AgTbBaTe3 (Cmcm) by r2SCAN+rVV10 => mean net atomic charge of Ag from Bader analysis 0.00 e, mean net atomic charge of Ba from Bader analysis 1.42 e, mean net atomic charge of Tb from Bader analysis 1.78 e, mean net atomic charge of Te from Bader analysis -1.06 e
KRa2BiO5 (Immm) by r2SCAN shifted to the HSE06 gap => refractive index na at 589 nm 2.04, index of refraction for b-polarized light (589 nm) 2.05, refractive index at 589 nm for light polarized along c 2.12
GaSbO4 (Cmmm) by r²SCAN => n-type DOS effective mass 0.25 m₀, conduction band effective density of states Nc at room temperature 3.1e+18 cm^-3, energy separation to the next conduction band 4.14 eV, hole effective mass 1.5 m₀, density of states effective mass of holes 1.4 m₀, hole effective density of states (Nv) at room temperature 4.4e+19 cm^-3
RhSrSb (Pnma) by r²SCAN => N(EF) 0.60 per eV per atom
ZrHf6Sc (Amm2) by r²SCAN => ρλ along the worst axis 17.2 ×10⁻¹⁶ Ω m²
CoPrC2 (Cc) by r²SCAN => ρλ along the worst axis 239 ×10⁻¹⁶ Ω m²
InRu6Ti5 (Immm) by r²SCAN => N(EF) 0.26 per eV per atom
CaAgBiSe3 (P21/m) by r2SCAN+rVV10 => silver electric field gradient (Vzz) 3.93 ×10²¹ V/m², Ag quadrupolar asymmetry parameter ηQ 0.18, calcium electric field gradient (Vzz) 1.13 ×10²¹ V/m², Ca quadrupolar asymmetry parameter ηQ 0.59, magnitude of the Ca quadrupole coupling constant 1.12 MHz, highest nuclear quadrupole resonance frequency of calcium 0.231 MHz
NbSrBaO4 (I4mm) by r²SCAN => Drude plasma frequency 2.82 eV, square root of the mean-square Fermi velocity 4.39 ×10⁵ m/s, ρλ 29.6 ×10⁻¹⁶ Ω m², min. plasma freq. 0.32 eV, plasma frequency along the direction where it is highest 3.44 eV, resistivity–mean free path product along the best axis 19.9 ×10⁻¹⁶ Ω m²
CsSbO3 (R-3) by r2SCAN+rVV10 shifted to the HSE06 gap => long-wavelength refractive index 1.78, electronic part of the relative permittivity (εel) 3.18, index of refraction at 589 nm 1.81, optical anisotropy Δn in the long-wavelength limit 0.017, birefringence at 589 nm 0.018, Abbe number 40
PdTiHf (I4mm) by r²SCAN => unscreened free-carrier plasma energy ħω_p 4.51 eV, lowest bare plasma energy over all polarisations 4.11 eV, energy of the lowest plasmon mode 13.24 eV, plasmonic figure of merit −ε′/ε″ at 633 nm 0.29, solar-weighted absorptance of an optically thick sample 39 %, visible light transmission (VLT) through a 10 nm film 19 %
PtLaH5 (C2/c) by r²SCAN => unscreened free-carrier plasma energy ħω_p 1.59 eV, lowest bare plasma energy over all polarisations 1.17 eV, energy of the lowest plasmon mode 9.51 eV, solar-weighted absorptance of an optically thick sample 72 %, visible light transmission (VLT) through a 10 nm film 61 %, width of the photon-energy range with hyperbolic dispersion 0.00 eV
Cu4Pd2Ca2P5 (I4/mmm) by r²SCAN => Drude plasma frequency 3.76 eV, square root of the mean-square Fermi velocity 5.64 ×10⁵ m/s, ρλ 20.2 ×10⁻¹⁶ Ω m², min. plasma freq. 3.54 eV, plasma frequency along the direction where it is highest 3.87 eV, resistivity–mean free path product along the best axis 19.1 ×10⁻¹⁶ Ω m²
K6Te2Se (Immm) by r2SCAN+rVV10 => hole effective mass along a 7.7 m₀, effective mass of holes in the c direction 25 m₀, b-axis hole effective mass 37 m₀
FeMnV6 (P4/mmm) by r²SCAN => manganese electric field gradient (Vzz) -0.17 ×10²¹ V/m², Mn quadrupolar asymmetry parameter ηQ 0.00, magnitude of the Mn quadrupole coupling constant 1.33 MHz, highest nuclear quadrupole resonance frequency of manganese 0.398 MHz, iron electric field gradient (Vzz) 0.24 ×10²¹ V/m², Fe quadrupolar asymmetry parameter ηQ 0.00
K3RbP2O7 (C2221) by r²SCAN => formation energy relative to the convex hull 0.0 meV per atom, E_coh per atom 4.74 eV per atom, mass density 2.80 g/cc
CsNaCl2O6 (C2/c) by r2SCAN shifted to the HSE06 gap => long-wavelength refractive index 1.55, electronic part of the relative permittivity (εel) 2.41, index of refraction at 589 nm 1.57, optical anisotropy Δn in the long-wavelength limit 0.153, birefringence at 589 nm 0.161, Abbe number 56
CsTe2O6 (Fd-3m) by HSE06 => theoretical bandgap energy 0.00 eV; vs observed: CsTe2O6 (R-3m): band gap = 1.36 eV (powder, diffuse reflectance)
AuTl2Cl4 (P4/mmm) by HSE06 => maximum absolute site-projected moment within Au spheres 0.44 μ_B, maximum absolute site-projected moment within Cl spheres 0.11 μ_B
AlRh5Ti4 (P4/mmm) by r²SCAN => nearest-neighbour bond length d(Rh–Al) 2.60 Å, nearest-neighbour bond length d(Ti–Rh) 2.67 Å
UCuRbTe3 (Cmcm) by r2SCAN+rVV10 => electron effective mass m* 2.50 m₀
InFe4Hf5 (P4/mmm) by r²SCAN => theoretical bandgap energy 0.00 eV
GaPdGe (F-43m) by r²SCAN => atomic volume 17.6 A^3/atom
PtLa2CaSr (P4/mmm) by r²SCAN => DOS(EF) (with SOC) 0.97 per eV per atom